Calculated properties

evGW0@r²SCAN run on orthorhombic Ba2O3Zn (space group Immm, no. 71) finished: calculated band gap = 2.14 eV
PBEsol run on tetragonal ordered Hf0.5Zr0.5O2 (space group I41/a, no. 88) finished: calculated band gap = 4.23 eV
sX-LDA run on orthorhombic HRhS2 (space group Pmn21, no. 31), (010) biaxial strain, ε = -1.6% (remark: doubtful: the k-points may have missed a band edge, or a crossing of bands) finished: calculated band gap = 1.41 eV
HSEsol run on chalcopyrite AgGaS2 (space group I-42d), +3% uniaxial strain along [100], other dimensions held finished: calculated band gap = 2.06 eV [expt.: unstrained AgGaS2 (I-42d): band gap 2.7 eV (77 K, photoluminescence excitation)]
r²SCAN+rVV10 run on monoclinic C2I4O2Pt2 (space group C2/c, no. 15), P = 6 GPa finished: calculated band gap = 1.38 eV
HSE06 run on Al2GaP2As (space group I4mm) finished: calculated band gap = 0.00 eV
evGW@r²SCAN run on orthorhombic AuCsHgS2 (space group Cmme, no. 67) finished: calculated band gap = 3.01 eV
r²SCAN+D3(BJ) run on Zr3STe5 (space group P3m1) finished: calculated band gap = 0.00 eV
r2SCAN run on tetragonal As3RbZn4 (space group P4/mmm, no. 123), in the unit cell of KZn4As3 finished: calculated band gap = 0.29 eV [expt.: unstrained As3RbZn4 (P4/mmm): band gap 0.58 eV (polycrystal, Arrhenius fit of intrinsic resistivity above 595 K)]
HSE06 run on orthorhombic scandium orthoniobate (ScNbO4) (space group Cmmm, no. 65), [100] axis strained uniaxially by +0.8% finished: calculated band gap = 3.61 eV [expt.: ScNbO4 (P2/c): optical gap 4.8 eV (from a fit with excitons, not a Tauc plot, at room temperature, by diffuse reflectance, on a powder)]
LDA run on monoclinic Ca2Sc3Se6 (space group C2/m, no. 12) finished: calculated band gap = 0.00 eV
HSE06+D3 run on cubic krypton (Kr) (space group Fm-3m, no. 225), P = 4 GPa finished: calculated band gap = 9.02 eV [expt.: Kr (solid) at ambient pressure: band gap 11.6 eV (between occupied and unoccupied single-particle bands)]
B3LYP run on monoclinic silicon(IV) fluoride (SiF4) (space group C2/c, no. 15) finished: calculated band gap = 10.39 eV
HSE06 run on rhombohedral AsGa2In2Sb3 (space group R-3m, no. 166), [0001] axis strained uniaxially by -1.5% finished: calculated band gap = 0.00 eV
r²SCAN0 run on monoclinic Ag2GaSbTe4 (space group C2, no. 5) finished: calculated band gap = 1.56 eV
r2SCAN run on trigonal MgO6Si2Zn (space group P3m1, no. 156) finished: calculated band gap = 1.86 eV
HSE06 run on tetragonal Mg3S2Se (space group P-4m2, no. 115) finished: calculated band gap = 3.92 eV
LDA+SOC run on trigonal Mo2SSe2Te (space group P3m1, no. 156) finished: calculated band gap = 0.48 eV
LAK run on tetragonal As2NbSn2Ti (space group P4mm, no. 99), +4.5% biaxial (001) strain at constant perpendicular cell length finished: calculated band gap = 0.00 eV
B3PW91 run on orthorhombic Mg3O8P2 (space group Cmce, no. 64) finished: calculated band gap = 7.38 eV
PBEsol run on tetragonal CaLaZn (space group I4mm, no. 107), [100] axis strained uniaxially by +1.6% finished: calculated band gap = 0.00 eV
B3PW91 run on monoclinic AlAs7Ga2In5P (space group Pm, no. 6), -4.5% biaxial (100) strain at constant perpendicular cell length finished: calculated band gap = 1.40 eV
GW (G0W0 from PBEsol) run on trigonal barium titanium selenide (BaTiSe3) (space group P3m1, no. 156), applied [0001]–[11-20] shear of +1.5% finished: calculated band gap = 1.14 eV [expt.: unstrained BaTiSe3 (P31c): band gap 0.2 eV (lowest absorption edge in polarised infrared transmission)]
PBEsol run on tetragonal Cu2Ga4Sc (space group I4/mmm, no. 139), P = 8 GPa finished: calculated band gap = 0.00 eV